r2SCAN meta-GGA gives RhGdSi in Pnma, #62 a field gradient Vzz (Si) of 1.81 ×10²¹ V/m² and a field gradient's asymmetry (Si) of 0.44.
r²SCAN + spin-orbit coupling predicts that KSeCN (potassium selenocyanate) in P21/c, #14 has a r2SCAN gap with the coupling of 4.38 eV.
r2SCAN meta-GGA gives SrPtGa4 in Cmcm a mean Bader charge (Sr) of 1.32 e, a mean Bader charge (Pt) of -1.48 e and a mean Bader charge (Ga) of 0.04 e.
r2SCAN meta-GGA gives SnCrAgS4 in Imma, #74 a hole mass (along c) of 0.91 m_e, a hole mass (along a) of 1.4 m_e and a hole mass (along b) of 2.1 m_e.
r2SCAN meta-GGA gives YbBaSi4N7 in P63mc, #186 a field gradient Vzz (Ba) of -0.23 ×10²¹ V/m², a field gradient's asymmetry (Ba) of 0.84, a quadrupole coupling size (Ba) of 1.32 MHz and a highest NQR line (Ba) of 0.735 MHz.
r²SCAN+U predicts that AlMnBaF7 in C2/c, #15 has an elastic constant (C46) of -5.1 GPa.
r2SCAN meta-GGA predicts that AlInF6 in P-31c, #163 has an electron mass (in the ab plane) of 0.63 m_e and an electron mass (along c) of 0.58 m_e.
r2SCAN meta-GGA predicts that Mg2Co3Cu in R-3m has a plasma frequency of 6.02 eV, a rms Fermi velocity of 5.32 ×10⁵ m/s, a resistivity times mean free path of 8.91 ×10⁻¹⁶ Ω m², a lowest plasma frequency of 5.59 eV, a highest plasma frequency of 6.23 eV and a resistivity times mean free path along best axis of 7.80 ×10⁻¹⁶ Ω m².
r2SCAN meta-GGA predicts that Au2LaGeSi in I4mm, #107 has a states at the Fermi level of 0.27 per eV per atom.
r²SCAN+rVV10 predicts that GaIn2LaI6 in R3, #146 has a nearest neighbours (La–I) of 3.15 Å, a nearest neighbours (Ga–I) of 3.21 Å and a nearest neighbours (In–I) of 3.45 Å.
r²SCAN+rVV10 gives K2Se5S4 in P1, #1 a mean Bader charge (K) of 0.84 e, a mean Bader charge (Se) of -0.15 e and a mean Bader charge (S) of -0.23 e.
r2SCAN meta-GGA predicts that Ir6RuCo in P4/mmm, #123 has a mean Bader charge (Co) of 0.61 e, a mean Bader charge (Ru) of 0.41 e and a mean Bader charge (Ir) of -0.17 e.
Experiment gives Na3Cd2IrO6 (C2/m) a volume of 12.34 Å³/atom (diffraction). r2SCAN meta-GGA predicts that Na3Cd2IrO6 in C2/m has a volume of 12.3 Å³ per atom.
r²SCAN+U gives Cr2GaYSr2O7 in Ima2, #46 a bulk over shear modulus of 1.63, a longitudinal sound speed of 6.17 km/s, a transverse sound speed of 3.59 km/s, a mean sound speed of 3.98 km/s, a Debye temperature of 500 K and a minimum lattice thermal conductivity of 1.3 W/(m K).
r²SCAN+rVV10 predicts that Ba6AsP2 in C2/m, #12 has a plasma frequency of 0.22 eV, a rms Fermi velocity of 1.23 ×10⁵ m/s, a lowest plasma frequency of 0.12 eV, a highest plasma frequency of 0.29 eV, a resistivity times mean free path along best axis of 847 ×10⁻¹⁶ Ω m² and a spin polarisation of current of -59 %.
r2SCAN meta-GGA gives TaCuSr2O6 in C2/m, #12 an elastic constant (C46) of -19.3 GPa.
r2SCAN meta-GGA predicts that SnInHf4C2 in P-6m2, #187 has a field gradient Vzz (In) of -25.4 ×10²¹ V/m², a field gradient's asymmetry (In) of 0.00, a quadrupole coupling size (In) of 474 MHz, a highest NQR line (In) of 79.0 MHz, a field gradient Vzz (Sn) of -29.3 ×10²¹ V/m² and a field gradient's asymmetry (Sn) of 0.00.
r2SCAN meta-GGA predicts that NiNbP in Pnma, #62 has a permittivity at 633 nm (ε1) of 6.3 and a permittivity at 633 nm (ε2) of 20.
r2SCAN meta-GGA gives CuPd4La2Ge3 in P-4m2, #115 an energy of formation of -0.80 eV per atom.
r2SCAN meta-GGA gives Al3CoY in Pnma, #62 an electrons per atom (filled shells, Y 4d) of 2.2, a band centre from the Fermi level (filled shells, Y 4d) of -2.14 eV, an electrons per atom (filled shells, Co 3d) of 8.1, a band centre from the Fermi level (filled shells, Co 3d) of -1.69 eV, an electrons per atom (filled shells, Al 3p) of 2.2 and a band centre from the Fermi level (filled shells, Al 3p) of -3.23 eV.
r²SCAN+rVV10 gives GaAuBa2P in P21/m, #11 a states at the Fermi level of 0.40 per eV per atom.
r2SCAN meta-GGA predicts that RuRh2Pd2 in P-3m1 has a states at the Fermi level of 1.06 per eV per atom.
r2SCAN meta-GGA gives InRhSr2N in P4/mmm, #123 a wavelength (dip in reflectance) of 740 nm and a reflectance (dip in reflectance) of 61 %.
r2SCAN meta-GGA predicts that Au3Ag2Cu2 in Cmmm, #65 has a plasma frequency of 7.81 eV, a rms Fermi velocity of 11.8 ×10⁵ m/s, a resistivity times mean free path of 9.77 ×10⁻¹⁶ Ω m², a lowest plasma frequency of 7.20 eV, a highest plasma frequency of 8.16 eV and a resistivity times mean free path along best axis of 8.75 ×10⁻¹⁶ Ω m².